Simulation summary

| formula | space group | system | method | volume per atom [Å³ per atom] | measured |
|---|---|---|---|---|---|
| Cu2InAlS4 | I-4 | - | HSE06 | 20.1 | - |
| monoclinic MnW7Si16O48 | C2, monoclinic | - | r2SCAN+U | 12.2 | - |
| tetragonal PbB2Se4 | I422, tetragonal | - | r²SCAN | 22.4 | - |
| MoTe2 | P21/m | - | r2SCAN+rVV10 | 26.1 | MoTe2 (P63/mmc): volume 24.96 Å³/atom (diffraction) |
| cubic CeRh3 | Pm-3m, cubic | - | r²SCAN | 16.4 | volume 16.28 Å³/atom (diffraction) |
| orthorhombic MgCoNi | Cmcm, orthorhombic | - | r²SCAN | 13.1 | - |
| rhombohedral Mg2InSbO6 | R3, rhombohedral | - | HSE06 | 11.2 | - |
| triclinic Ga24Al7SbN32 | P1, triclinic | spin polarization neglected | r2SCANh | 11.2 | - |
| GdFeO3 | Pnma | - | r²SCAN | 11.5 | volume 11.50 Å³/atom (diffraction) |
| hexagonal strontium zirconium trioxide | P63/mmc, hexagonal | - | r²SCAN | 14.8 | SrZrO3 (Pnma): volume 13.79 Å³/atom (diffraction) |
| Ca3Ag2Sn | Cmcm | - | r²SCAN | 27.9 | - |
| tetragonal PrPd2As2 | I4/mmm, tetragonal | - | r²SCAN | 19.3 | - |
| monoclinic ZnIn2TeS3 | Pm, monoclinic | - | r2SCAN+rVV10 | 25.3 | - |
| rhombohedral CaCu3MnRu3O12 | R-3, rhombohedral | - | r²SCAN | 9.9 | - |
| trigonal AlSiTe3 | P-31m, trigonal | - | HSE06 | 31.5 | - |
| InSbTe2 | R-3m | - | r2SCAN+rVV10 | 31.3 | - |
| tetragonal Pd2AuBi | P4/mmm, tetragonal | - | r2SCAN+rVV10 | 18.0 | - |
| PtSi7O16 | C2 | - | r²SCAN | 15.0 | - |
| hexagonal La3Pd2Cu3 | P-62m, hexagonal | - | r²SCAN | 21.9 | - |
| rhombohedral CaCu2Al | R-3m, rhombohedral | - | r²SCAN | 16.9 | - |
| orthorhombic Ir6Zn5Si | Immm, orthorhombic | - | r²SCAN | 13.4 | - |
| orthorhombic Pd2S3 | Cmcm, orthorhombic | - | r2SCAN+rVV10 | 20.0 | - |
| orthorhombic Sr8Nb8O24N | Pmm2, orthorhombic | spin polarization neglected | r²SCAN | 12.9 | - |
| cubic Sr16Co7InNb8O48 | Fm-3m, cubic | - | r2SCAN+U | 12.0 | - |
| tetragonal Fe3Ni4 | I4/mmm, tetragonal | - | r²SCAN | 11.2 | - |
| orthorhombic Pr3Ag4Sn4 | Immm, orthorhombic | - | r²SCAN | 24.7 | - |
| triclinic CeHf7O16 | P-1, triclinic | - | r²SCAN | 11.9 | - |
| orthorhombic Ho3GeTe2 | Fddd, orthorhombic | - | r2SCAN+rVV10 | 27.1 | - |
| palmierite-type Ba3Nb2O8 | - | - | HSEsol | 16.9 | volume 17.29 Å³/atom (diffraction) |
| monoclinic La12Bi3TaO28 | C2/m, monoclinic | - | r2SCANh | 15.7 | - |
| In15SnO24 | R-3 | - | r²SCAN | 13.2 | - |
| Cs2MgF4 | I4/mmm | - | r2SCAN+rVV10 | 17.9 | - |